Ga5AlP5As in P1, Si substituting for P (site 5 of 5), 1 in 10 | HLE17 | theoretical largest Eg near the Fermi energy: 0.941 eV | theoretical ε(lowest unoccupied) − ε(highest occupied): 0.000 eV
InGaSeTe, nanosheet | HSE | theoretical largest Eg near the Fermi energy: 1.264 eV | theoretical ε(lowest unoccupied) − ε(highest occupied): 1.264 eV
Ba3SrTa2O9 in P-3m1 | r²SCANh | theoretical largest Eg near the Fermi energy: 4.828 eV | theoretical ε(lowest unoccupied) − ε(highest occupied): 4.828 eV
ScGeSbTe4 in P1, neutral v_Te defect (next to 1 Ge, 1 Sb and 2 Sc), 28-atom simulation cell | HSE | theoretical largest Eg near the Fermi energy: 0.283 eV | theoretical ε(lowest unoccupied) − ε(highest occupied): 0.283 eV
ordered Rb2S0.5Se0.5 in P4/mmm | SOGGA11 | theoretical largest Eg near the Fermi energy: 2.847 eV | theoretical ε(lowest unoccupied) − ε(highest occupied): 2.847 eV
In3GaAl2P6 in Pm | LAK | theoretical largest Eg near the Fermi energy: 2.192 eV | theoretical ε(lowest unoccupied) − ε(highest occupied): 2.192 eV
RbGaH2 in Pnma, In substituting for Ga, 1 in 16 | PBEsol+D3(BJ) | theoretical largest Eg near the Fermi energy: 1.291 eV | theoretical ε(lowest unoccupied) − ε(highest occupied): 1.291 eV
gamma-InSe in R3m, Pd_Se defect (site 1 of 2), 7.14% Pd doping | r²SCAN+rVV10 | theoretical largest Eg near the Fermi energy: 1.099 eV | theoretical ε(lowest unoccupied) − ε(highest occupied): 1.099 eV [experiment: undoped InSe (R3m): band gap = 1.26 eV (300 K, Photoluminescence)]
Cs2Mn3Se4 in Ibam, neutral v_Mn defect (site 1 of 2), 36-atom simulation cell | HSE (remark: not the ground state) | theoretical largest Eg near the Fermi energy: 2.064 eV | net magnetic moment of the simulation cell (spin only): 53 μB | largest local magnetic moment (spin contribution): 4.503 μB
TiGeO4 in Pmc21 | MVS | theoretical largest Eg near the Fermi energy: 3.265 eV | theoretical ε(lowest unoccupied) − ε(highest occupied): 3.265 eV
ZnSiO3 in Ibam, Sn substituting for Si, 1 in 8 | GGA-PBEsol | theoretical largest Eg near the Fermi energy: 2.866 eV | theoretical ε(lowest unoccupied) − ε(highest occupied): 2.866 eV
Mg2SiO4 in P-3m1, Se_Si defect, site fraction 1/6 | HSE | theoretical largest Eg near the Fermi energy: 4.586 eV | theoretical ε(lowest unoccupied) − ε(highest occupied): 4.586 eV [experiment: undoped Mg2SiO4 (forsterite, Pnma): band gap = 8.7 eV (300 K, normal-incidence specular reflectance)]
NaBa3NbO6 in R-3c | DD-RSH-CAM | theoretical largest Eg near the Fermi energy: 6.009 eV | theoretical ε(lowest unoccupied) − ε(highest occupied): 6.009 eV
La2CdZnAs2O2 in P-4m2 | r²SCAN+D4 | theoretical largest Eg near the Fermi energy: 1.226 eV | theoretical ε(lowest unoccupied) − ε(highest occupied): 1.226 eV
Ag2HgSiS2Se2 in C2, Cl substituting for S, 1 in 8 | HSE | theoretical largest Eg near the Fermi energy: 0.944 eV | theoretical ε(lowest unoccupied) − ε(highest occupied): 0.000 eV
Ac2PH2Br in P-3m1, neutral O_i defect, 24-atom simulation cell | GGA-PBEsol | theoretical largest Eg near the Fermi energy: 1.250 eV | theoretical ε(lowest unoccupied) − ε(highest occupied): 1.250 eV
MgCdZn2Te4 in Amm2, Cu substituting for Zn, 1 in 8 | HSE | theoretical largest Eg near the Fermi energy: 1.837 eV | theoretical ε(lowest unoccupied) − ε(highest occupied): 0.000 eV
Hf2Sn2S7Se in Pm, neutral Se-on-Sn antisite (next to 6 S), 24-atom cell | r²SCAN+D3(BJ) | theoretical largest Eg near the Fermi energy: 0.474 eV | theoretical ε(lowest unoccupied) − ε(highest occupied): 0.474 eV
2H-BaNiO3 in P6_3/mmc, Sb_Ni defect, site fraction 1/12 | PBE0 (remark: doubtful: the run may have ended in a false, metastable or unconverged electronic or spin state) | theoretical largest Eg near the Fermi energy: 2.524 eV | theoretical ε(lowest unoccupied) − ε(highest occupied): 0.000 eV
Ag2CO3 in P2_1/m, Ir_Ag defect, 6.25% Ir doping | GGA-PBEsol | theoretical largest Eg near the Fermi energy: 0.327 eV | theoretical ε(lowest unoccupied) − ε(highest occupied): 0.327 eV [experiment: undoped Ag2CO3 (monoclinic, P21/m): band gap = 2.5 eV]
SiO2 in P6_322 | HSE | theoretical largest Eg near the Fermi energy: 7.316 eV | theoretical ε(lowest unoccupied) − ε(highest occupied): 7.316 eV [experiment: SiO2 (phase not stated): band gap = 9.0 eV (300 K)]
InSbSSe2, neutral Se_In defect in a sheet, 35-atom simulation cell | GGA-PBEsol (remark: doubtful: the cell isn't fully relaxed) | theoretical largest Eg near the Fermi energy: 0.378 eV | theoretical ε(lowest unoccupied) − ε(highest occupied): 0.056 eV
Sn3Ge5Se2Te6 in Cm | M06-SX | theoretical largest Eg near the Fermi energy: 0.542 eV | theoretical ε(lowest unoccupied) − ε(highest occupied): 0.542 eV
chalcopyrite-type ZnSiP2, Mg_Zn defect, site fraction 1/8 | DD-RSH-CAM (remark: doubtful) | theoretical largest Eg near the Fermi energy: 1.965 eV [experiment: undoped ZnSiP2 (chalcopyrite, I-42d): band gap = 2.05 eV (single crystal, 298 K, approximate value)]